Calculated properties

At the HSE06 hybrid DFT level, a two-dimensional crystal of ZrS2 shows an electron affinity of 5.00 eV. According to DFT (PBEsol), bcc Na has a volume of 36.3 Å³ per atom. In the lab, Na (Im-3m) shows a volume of 37.98 Å³/atom (78 K, diffraction). At the DFT (PBEsol) level, Ba2FeCoO6 [No. 225] shows a formation energy of -1.86 eV per atom. According to GFN1-xTB (tight binding), ordered Sn0.125Si0.875 [No. 146] (remark: without LO-TO splitting) has a highest zone-center phonon of 462 cm⁻¹. According to PBE+D3, ordered Sn0.5Si0.5C [No. 115] has a volume of 13.0 Å³ per atom. At the PBE+D3(BJ) level, InSbS3 [No. 160] shows a lowest optical phonon at the zone centre (negative if imaginary) of 51.36 cm⁻¹. According to PET-OMat-S (machine-learned potential), TaN [P63/mmc] (-4.5% biaxial strain in the (0001) plane) has a volume of 10.2 Å³ per atom. In the lab, unstrained TaN (P63/mmc) shows a volume of 9.89 Å³/atom (diffraction). At the DFT-LDA level, ordered GeS0.25Se0.25Te0.5 [No. 12] (at 1 GPa) shows a lattice constant a of 13.10 Å, a lattice constant b of 3.979 Å, a lattice constant c of 6.892 Å, a density of 6.170 g/cm³, a mean distance to the nearest neighbour of 2.748 Å and a shortest distance from Se to its first shell of neighbours of 2.758 Å. According to DFT-LDA, InAlO3 [No. 221] (at 2 GPa) has a density of states within about 0.2 eV of the Fermi level of 0.250 states/eV per atom. At the HSE06 hybrid DFT level, zinc-blende BN shows a calculated band gap of 5.91 eV. Experiment gives BN (F-43m) a band gap of 6.0 eV (cubic, uncertainty 0.5 eV, X-ray emission spectra). According to TPSS, a two-dimensional crystal of SnS2 (+4% biaxial strain in its plane) has an ionization energy of 7.05 eV. At the DFT (PBEsol) level, BaFe2P2I2 [No. 71] shows a volume of 25.8 Å³ per atom.